Simulation summary

MnCoNi4 [Pmm2], at 10 GPa by vdW-DF2 -> near-Fermi-level density of states (DOS, window half-width ≈ 0.2 eV) 1.520 states/eV per atom, spin polarisation near the Fermi level -17.37 %, max. atomic spin moment m_s 2.596 μB
Al2SSeTe [Cm] by PBEsol -> E_form -0.70 eV per atom
Na [Im-3m], -2.25% biaxial strain in the (111) plane, other dimensions held by r2SCAN+D3(BJ)-ATM -> ρλ figure of merit for basal-plane transport 13.54 10⁻¹⁶ Ω m², bulk resistivity × MFP, c direction 13.57 10⁻¹⁶ Ω m², energy relative to the unstrained structure 2.230 meV/atom, ⟨σ_∥⟩ (tension positive) -0.476 GPa
NbAu6Ga [P4/mmm] by MACE-MPA-0 (machine-learned potential) -> incompressibility 130 GPa
Ta4Mo [R-3m], +2.25% uniaxial strain along [11-20] by r2SCAN -> near-Fermi-level density of states (DOS, window half-width ≈ 0.2 eV) 1.032 states/eV per atom, energy relative to the unstrained structure 5.078 meV/atom, stress along the uniaxial loading direction (positive for tension) 4.217 GPa
MgInBr2Cl [P4/mmm] by HSE06 -> cell parameter a 5.367 angstrom, cell length c 4.888 angstrom, density 3.944 g/cm^3, mean NN distance 2.777 angstrom, shortest Cl nearest-neighbour distance 2.444 angstrom, longest Cl bond length in the first coordination shell 2.444 angstrom
TeSeO6 [R-3] by r2SCAN+D3(BJ)-ATM (remark: without LO-TO splitting) -> maximum zone-center phonon frequency (no LO-TO splitting) 800 1/cm
β-Ge3N4, under +3.6% shear between [1-100] and [11-20] by PBEsol -> minimum optical phonon frequency ω_min at the Γ point (imaginary modes negative) 104.6 1/cm, ⟨ε_∞⟩ 5.199, orientationally averaged refractive index in the long-wavelength limit 2.280 [experiment: unstrained Ge3N4 (Fd-3m): refractive index 2.4 (Brillouin scattering combined with laser ultrasonics)]
CdMgCs2Br6 [Fm-3m] by mBEEF -> computed E_g^dir 2.276 eV
AuRbF6 [R-3m], using the CsAuF6 cell parameters by CAM-B3LYP -> minimum optical phonon frequency ω_min at the Γ point (imaginary modes negative) 16.28 1/cm
ScPt2Zn [I4/mmm] by r2SCAN+SOC -> near-Fermi-level density of states (DOS, window half-width ≈ 0.2 eV) 0.294 states/eV per atom, Fermi-surface average of v_F 7.155 10⁵ m/s
Mg2SiGeP3Bi [P1] by PBEsol -> effective mass of electrons 0.27 m₀